Calculated properties

formula	symmetry	theory	remark	magnetic moment [μ_B/atom]	observed
Y5Sn3	P63/mcm	PBE0	-	0.00	-
LiYbW$_{2}$O$_{8}$	P2/c, no. 13	PBE0	-	0.08	-
CrF3	R-3c	RPBE	in its own antiferromagnetic order	0.00	-
C40 TaSi$_{2}$	P6$_{4}$22, no. 181	rev-vdW-DF2	-	0.00	-
Fe2Ge3	P-4c2	r2SCAN0	-	0.01	-
MoI$_{2}$	Cmce, no. 64	PBE0	it relaxed far from the starting structure	0.00	-
NbFeSb	F-43m	revTPSS	-	0.00	-
cubic perovskite KMnF$_{3}$	-	r2SCAN	in its own antiferromagnetic order	0.00	-
tetragonal CeC$_{2}$	-	r2SCAN+D4	in its own antiferromagnetic order	0.00	-
chalcopyrite MnGeP$_{2}$	-	MS2	in its own antiferromagnetic order	0.00	-
L12 LuPt$_{3}$	-	RPBE	-	0.00	-
δ-TiH$_{2}$	-	LDA	-	0.00	-
Heusler Ru$_{2}$MnGa	-	rev-vdW-DF2	in its own antiferromagnetic order	0.00	-
TiOCl	Pmmn, no. 59	LDA	-	0.00	-
zircon-type EuVO$_{4}$	-	r2SCANh	-	1.00	-
LuMnO3	P63cm	RPBE	-	0.27	-
GdPdBi	F-43m	revPBE+D3	in its own antiferromagnetic order	0.00	-
ZnCr2Se4	Fd-3m	vdW-DF-cx	-	0.86	saturation moment per atom 0.8571 μB (spinel, 2 K, magnetisation)
BaMnF$_{4}$	Cmc2$_{1}$, no. 36	BLYP	in its own antiferromagnetic order	0.00	-
cubic Laves phase TaCo$_{2}$	-	optB88-vdW	-	0.19	-
pyrite-type MnSe$_{2}$	-	BLYP	in its own antiferromagnetic order	0.00	MnSe2 (P-3m1): saturation moment per atom 1.3 μB (monolayer, film, approximate, MBE-grown on GaSe-seeded GaAs)
Y-211 (BaY$_{2}$CuO$_{5}$)	-	HSEsol	in its own antiferromagnetic order	0.00	-
C15 HfCo$_{2}$	-	vdW-DF2	-	0.40	-
hcp Er	-	PBE+D3	4f moments left out	0.00	saturation moment per atom 9.1 μB (low-temperature saturation magnetization)